First-principles data

Compound	Symmetry	Case	Functional	Remark	Result	expt.
monoclinic InTaO4	-	-0.5% biaxial strain in the (001) plane	vdW-DF3-opt1	-	V/N 12 Å3/atom	unstrained InTaO4 (P2/c): volume = 11.98 Å³/atom (diffraction)
Li4Sr3Ge2N6	C2/m	-	LAK	doubtful: it includes the strain energy of another functional's geometry	formation energy per atom -0.7 eV/atom	-
NaLiGa2S4	I-4	-	DFT-PBEsol	-	average electron effective mass 0.31 m₀	-
α-quartz SiO2	P3221	at 8 GPa	DFT-r2SCAN	-	(V − V0)/V0 -13.25 %	-
CoSb3	Im-3	-	DFT-PBEsol	-	V/N 23 Å3/atom	volume = 23.05 Å³/atom (diffraction)
SnTiGe2Te2	P4mm	+2.4% uniaxial strain along [001]	rev-vdW-DF2	-	V/N 23 Å3/atom	-
Mg6HgO7	R-3m	-	DFT-HSE06	-	theoretical Eg (direct) 2.677 eV	-
YTaN2	P63/mmc	-	DFT-r2SCAN	-	calculated density 10.26 g cm⁻³; average nearest-neighbour interatomic distance 2.269 Å; cell parameter a 3.172 Å; unit-cell parameter c 11.07 Å; average Ta-site bond length (6 nearest neighbors) 2.242 Å	-
ZnAl2Te4	I-4	-	DFT-PBEsol	without LO-TO splitting	highest phonon wavenumber at q = 0 (without LO–TO splitting) 324 cm⁻¹	-
KMgAs	P4/nmm	-	DFT-r2SCAN	-	κl,avg (300 K) 4.512 W/m-K; phonon thermal conductivity perpendicular to the c-axis at 300 K 5.844 W/m-K; c-axis lattice thermal conductivity at 300 K 1.847 W/m-K; average lattice thermal conductivity of the isotopically pure crystal at 300 K 4.598 W/m-K	-
Cd5ZnS4Te2	P3m1	-	Stillinger-Weber (force field)	-	V/N 27 Å3/atom	-
Ag2TaNb5O16	P1	-	SevenNet-0 (machine-learned potential)	-	lowest zone-center optical phonon frequency (negative if imaginary) 52.08 cm⁻¹	-
InAl4P3As2	Imm2	-2.4% biaxial strain in the (001) plane	DFT-HSE06	-	lowest zone-center optical phonon frequency (negative if imaginary) 65.71 cm⁻¹	-
AgInAt4	I-4	+1.6% biaxial strain in the (001) plane	r2SCAN0+SOC	-	theoretical Eg (direct) 2.136 eV	-
Ti5Al2	C2/m	-	PET-OMAD-S (machine-learned potential)	without LO-TO splitting	highest phonon wavenumber at q = 0 (without LO–TO splitting) 318 cm⁻¹	-
AuSn2Sb	R-3m	+3% biaxial strain in the (0001) plane	LAK	-	N(E) within ~0.2 eV of EF 0.419 states/eV per atom; mean Fermi speed 9.337 10⁵ m/s; strain energy 7.600 meV/atom; average in-plane normal stress (+ tensile, − compressive) 1.336 GPa	-
NbCu	Pmmn	-	DFT-PBEsol	without LO-TO splitting	highest phonon wavenumber at q = 0 (without LO–TO splitting) 231 cm⁻¹	-
Na3YO3	Pm-3m	-	PET-OMAD-S (machine-learned potential)	-	speed of sound (longitudinal, polycrystalline) 6.913 km s⁻¹; polycrystalline transverse sound velocity 4.075 km s⁻¹; ΘD (elastic) 554.6 K	-
ZrO2	Pca21	+3.6% shear strain between [001] and [010]	DFT-r2SCAN	-	strain energy 3.961 meV/atom; σ_shear 3.083 GPa	-
trigonal BaSi2	P-3m1	-	MS2	-	N(E) within ~0.2 eV of EF 0.254 states/eV per atom; mean Fermi speed 5.728 10⁵ m/s	-
SrZn2	I41/amd	-	BLYP	-	V/N 28 Å3/atom	SrZn2 (Imma): volume = 24.28 Å³/atom (diffraction)
15R-ZnS	R3m	-	r2SCAN+D4	-	theoretical bandgap energy 2.8 eV	ZnS (β, F-43m): band gap = 3.54 eV (300 K)
Ni2B	I4/mcm	+2% biaxial strain in the (001) plane	WC	-	N(E) within ~0.2 eV of EF 0.671 states/eV per atom	-
Mg2CdTeSe2	Cc	-	TM	doubtful	reciprocal of the direction-averaged inverse hole effective mass 0.445 m₀	-